Simulation summary

Calculations on wurtzite-derived Zn2SbN3 [Cmc21] with PBEsol yield a calculated band gap of 0.19 eV. In the lab, Zn2SbN3 (alloy, P63mc) shows a band gap of 1.55 eV (film, 4.25 K, near-band-edge photoluminescence).
With HSEsol, we obtain for the (001) surface of CrPd4 [I4/m] (7.7 Å film) (remark: not the ground state) a calculated band gap of 0.00 eV.